DFT results

In<sub>2</sub>GaAsBi<sub>2</sub> in I-4m2 | DFT-HSE06 | calculated bandgap energy: 0.00 eV
CdCl3 in C2 | AM05 | calculated bandgap energy: 2.75 eV
Pd<sub>3</sub>AgCu<sub>2</sub> in P-3m1, +1.2% shear deformation between [11-20] and [0001] | r2SCAN+SOC | calculated bandgap energy: 0.00 eV
HfPtNiAl in F-43m | TPSS | calculated bandgap energy: 0.00 eV
ZrRu<sub>3</sub>Si<sub>2</sub> in P6/mmm | DFT-PBEsol | calculated bandgap energy: 0.00 eV
Sr2Ir2CdSi in P4mm | DFT-HSE06 | calculated bandgap energy: 0.00 eV
Au<sub>6</sub>AgPd in Cmmm, cell parameters taken from Au<sub>6</sub>LiAg | HSE12 | calculated bandgap energy: 0.00 eV
Pt<sub>3</sub>Ag<sub>2</sub>Cu in P-3m1, +1% [11-20] uniaxial strain | DFT-PBEsol | calculated bandgap energy: 0.00 eV
In<sub>7</sub>P<sub>6</sub>As in R3m | DFT-HSE06 | calculated bandgap energy: 1.07 eV
ScGe in P2<sub>1</sub>/m | mBEEF | calculated bandgap energy: 0.00 eV
Rh2Zr3Cd in Fmmm, on the lattice of Rh2CdIn3 | TPSS | calculated bandgap energy: 0.00 eV
FeRh2In in P4/mmm, -4.5% uniaxial strain along [100] | AM05 | calculated bandgap energy: 0.00 eV
beta-BeO | DFT-HSE06 | calculated bandgap energy: 9.10 eV [experiment: BeO (wurtzite, P63mc): band gap 10.6 eV]
HfSn<sub>4</sub>S<sub>6</sub>Se<sub>4</sub> in P3m1, +0.75% (0001) biaxial strain | DSH | calculated bandgap energy: 1.30 eV
MoSnS<sub>2</sub>Te<sub>2</sub> in C2 | B3LYP | calculated bandgap energy: 1.58 eV
TiZn<sub>5</sub>Sb in P4/mmm | PBEsol+DMFT | calculated bandgap energy: 0.00 eV
V<sub>3</sub>W<sub>5</sub> in Im-3m, cell parameters taken from Ta<sub>3</sub>W<sub>5</sub> | DFT (LDA) | calculated bandgap energy: 0.00 eV
KLiCdSe<sub>2</sub> in P3m1, cell parameters taken from KLiCdS<sub>2</sub> | HSEsol | calculated bandgap energy: 2.27 eV
Cd<sub>2</sub>Hg<sub>3</sub>STe<sub>4</sub> in Cm, -2.4% [010] uniaxial strain | DFT-r2SCAN | calculated bandgap energy: 0.00 eV
Bi<sub>2</sub>PS in R-3m, cell parameters taken from Bi<sub>2</sub>AsS | DFT-PBEsol | calculated bandgap energy: 0.00 eV
GaInAsSb in P3m1 | PBE0+SOC (remark: doubtful: the k-mesh, or the interpolation on it, may be too coarse) | calculated bandgap energy: 0.73 eV
Al<sub>2</sub>SnTe in I-42d | DFT-r2SCAN | calculated bandgap energy: 1.39 eV
Mo2SSeTe2 in P3m1 | N12-SX | calculated bandgap energy: 0.35 eV
Ag<sub>2</sub>InSnSb<sub>2</sub> in R3m, -2.25% [0001] uniaxial strain | DFT-HSE06 | calculated bandgap energy: 0.00 eV